Mg5OTe4 (space group I-4m2) | r2SCAN+D3(BJ) | average volume per atom: 26.6 Å3/atom
Ga2AlP2Sb (space group P3m1) | r2SCAN | average volume per atom: 23.0 Å3/atom
ordered W0.5Mo0.5Ru (space group I4/mmm) | rMS-RPBEl | average volume per atom: 14.6 Å3/atom
V2Pt3Zn (space group P4/mmm), -0.75% [001] uniaxial strain | LDA | average volume per atom: 13.5 Å3/atom
W3N (space group P6322) | PBEsol | average volume per atom: 13.1 Å3/atom
TaP (space group I41md), -2.4% [001] uniaxial strain | HISS+SOC | average volume per atom: 15.3 Å3/atom
ordered CdBr0.5Cl2.5 (space group C2) | PBEsol | average volume per atom: 33.4 Å3/atom
B4PAsSb2 (space group R3m) | PBEsol | average volume per atom: 15.1 Å3/atom
fluorite-type HgF2 | mBEEF | average volume per atom: 14.8 Å3/atom [measured: volume 14.17 Å³/atom (diffraction)]
Ba2V2Se2OF2 (space group I4/mmm), -0.75% uniaxial strain along [100] | r2SCAN+D3(BJ) (remark: not the ground state) | average volume per atom: 19.0 Å3/atom
Ta4NiCo (space group I422) | EAM (force field) | average volume per atom: 15.6 Å3/atom
MgBeZn2Te4 (space group R3m), (10-10) plane strained biaxially by -2.4% | HISS | average volume per atom: 27.3 Å3/atom